Computed values

PET-OMAD-S (machine-learned potential) run on Cu6TiGeSe8 (No. 119), substitutional Te on the Se site (next to 3 Cu and 1 Ti), on 1 of 16 sublattice sites finished: substitution energy E_sub = 0.49 eV
GGA-PBEsol run on Zn6Ni5Mn (No. 71), (001) face, thickness t = 11.3 Å finished: net spin moment = 0.28 μ_B/atom
PET-OMat-S (machine-learned potential) run on scheelite strontium tungstate (No. 88) finished: bulk elastic modulus = 62 GPa; vs experiment: bulk modulus 63 GPa (scheelite, powder, ADXRD in diamond-anvil cell)
r2SCAN+D3(BJ) run on VHfS2Te2 (No. 10), substitutional Sb on the Te site, on 1 of 8 sublattice sites finished: substitution energy E_sub = 1.24 eV
PET-OMat-S (machine-learned potential) run on GaFe (No. 166), substitutional Ru on the Fe site (site 1 of 3), on 1 of 13 sublattice sites finished: substitution energy E_sub = 0.43 eV
r²SCAN run on TaMo10 (C2/m) finished: min. internuclear distance = 2.702 Å
SevenNet-l3i5 (machine-learned potential) run on Pt2Mg5Ba (No. 71), (010) face, thickness t = 8.2 Å finished: specific surface energy = 0.58 J m⁻²
GGA-PBEsol run on IrFe2Zr3 (No. 123) finished: calculated energy band gap = 0.00 eV
PET-OMAD-S (machine-learned potential) run on VInSe2 (No. 187) (remark: without LO-TO splitting) finished: maximum zone-center phonon frequency (no LO-TO splitting) = 375 cm^-1
AM05 run on Ni3Pt3Hf2 (No. 194), substitutional Y on the Hf site (site 2 of 2), on 1 of 12 sublattice sites finished: density of electronic states g(E) within roughly 0.4 eV on either side of the Fermi level = 0.396 states/eV per atom
HSE run on L12 Cu3Pt, substitutional Re on the Pt site, on 1 of 8 sublattice sites finished: substitution energy E_sub = 3.64 eV
HSE run on RhMo4V5 (No. 123), (101) face, thickness t = 8.9 Å finished: calculated energy band gap = 0.00 eV
SevenNet-0 (machine-learned potential) run on SnSr5Se6 (No. 12), (010) face, thickness t = 6.5 Å finished: specific surface energy = 0.60 J m⁻²
r2SCAN+rVV10 run on CdCu3Fe4O12 (No. 204), neutral Cu on the Fe site, 40-atom host supercell (remark: doubtful) finished: density of electronic states g(E) within roughly 0.4 eV on either side of the Fermi level = 0.262 states/eV per atom, degree of spin polarisation around EF = -18.49 %, total spin magnetic moment of the cell = 21.15 μ_B, largest local spin magnetic moment μ_spin = 3.757 μ_B
MGGAC run on Ca2H3Br (No. 164), (11-20) face, thickness t = 11.6 Å finished: conduction band minimum below the vacuum level = 0.77 eV
r²SCAN run on Cr5Mo4 (No. 139), neutral vacancy on the Mo sublattice, 27-atom host supercell finished: mean outward displacement of first-shell atoms from the defect site = -0.016 Å, greatest distance moved by any host atom = 0.066 Å